DFT results

Al2ScIn2N5 (R3m)
functional: PET-OMat-S (machine-learned potential)
remark: without LO-TO splitting
highest optical phonon frequency at Γ: 770 cm⁻¹

AlGaSb2 (P3m1), under biaxial strain of +2% in the (11-20) plane, other dimensions fixed
functional: DFT (PBEsol)
remark: without LO-TO splitting
highest optical phonon frequency at Γ: 298 cm⁻¹

Mo2HfN3 (P-6m2)
functional: SevenNet-l3i5 (machine-learned potential)
remark: without LO-TO splitting
highest optical phonon frequency at Γ: 576 cm⁻¹

AlLu2LaO6 (Pmn21)
functional: MACE-MPA-0 (machine-learned potential)
remark: without LO-TO splitting
highest optical phonon frequency at Γ: 641 cm⁻¹

Cd3S2Te (P3m1), ε_biax = -2% in the (0001) plane
functional: DFT (PBE)
remark: without LO-TO splitting
highest optical phonon frequency at Γ: 278 cm⁻¹

Al2GaInN4 (P-42m), ε_biax = -0.5% in the (001) plane
functional: DFT (PBEsol)
remark: without LO-TO splitting
highest optical phonon frequency at Γ: 671 cm⁻¹

rock-salt silver(I) chloride, ε_biax = -2% in the (111) plane
functional: DFT (PBE)
remark: without LO-TO splitting
highest optical phonon frequency at Γ: 106 cm⁻¹
expt.: unstrained AgCl (Fm-3m): highest zone-centre phonon 105 cm⁻¹ (290 K, far-infrared reflection)

Sc3Ga3WO12 (R3)
functional: PET-MAD-S 1.6+D3(BJ) (machine-learned potential)
remark: without LO-TO splitting
highest optical phonon frequency at Γ: 892 cm⁻¹

AgCo (Cmmm)
functional: SevenNet-l3i5 (machine-learned potential)
remark: without LO-TO splitting
highest optical phonon frequency at Γ: 225 cm⁻¹

stannous oxide (Pmn21), strained +2.25% in shear between [001] and [100]
functional: PBE+D3(BJ)
remark: without LO-TO splitting
highest optical phonon frequency at Γ: 463 cm⁻¹

Pt3NiGe2Si2 (Pm)
functional: PET-OMat-S (machine-learned potential)
remark: without LO-TO splitting
highest optical phonon frequency at Γ: 412 cm⁻¹

tungsten diselenide, two-dimensional crystal
functional: optB86b-vdW
remark: without LO-TO splitting
highest optical phonon frequency at Γ: 302 cm⁻¹

cubic boron nitride
functional: DFT (PBEsol)
remark: without LO-TO splitting
highest optical phonon frequency at Γ: 1047 cm⁻¹
expt.: highest zone-centre phonon 1056 cm⁻¹ (zinc blende (cubic), Raman scattering)

PtNi5Ge2Si4 (Pm)
functional: MACE-MPA-0 (machine-learned potential)
remark: without LO-TO splitting
highest optical phonon frequency at Γ: 366 cm⁻¹

tin(IV) selenide, two-dimensional crystal, at the lattice parameters of SnS2
functional: DFT (r2SCAN)
remark: without LO-TO splitting
highest optical phonon frequency at Γ: 283 cm⁻¹

iridium monosilicide (P213)
functional: SevenNet-0 (machine-learned potential)
remark: without LO-TO splitting
highest optical phonon frequency at Γ: 281 cm⁻¹